Calculated properties

[PET-OMat-S (machine-learned potential)] BiVO4 (space group Pbcn): V/N = 13.8 Å³ per atom; vs observed: volume = 13.44 Å³/atom (diffraction)
[DFT-r2SCAN] rock salt magnesium selenide: V/N = 20.4 Å³ per atom
[DFT (LDA)] hexagonal Cd2 Y1 (space group P6/mmm, #191): V/N = 22.6 Å³ per atom; vs observed: Cd2 Y1 (P-3m1): volume = 24.09 Å³/atom (diffraction)
[GFN1-xTB (tight binding)] tetragonal Ge1 Si2 (space group I-4m2, #119), -2.4% [001] uniaxial strain: V/N = 22.6 Å³ per atom
[PET-OMat-S (machine-learned potential)] CaAuLi (space group Imm2): V/N = 22.3 Å³ per atom
[SCAN+rVV10] monoclinic ordered InSe0.25S0.75 (space group Cm, #8) (remark: doubtful: the cell isn't fully relaxed): V/N = 27.2 Å³ per atom
[DFT-PBEsol] hexagonal B2 Nb4 S1 Sn1 (space group P-6m2, #187): V/N = 14.9 Å³ per atom
[SevenNet-0 (machine-learned potential)] GeO2 (space group Pna21): V/N = 16.3 Å³ per atom; vs observed: GeO2 (P42/mnm): volume = 9.20 Å³/atom (diffraction)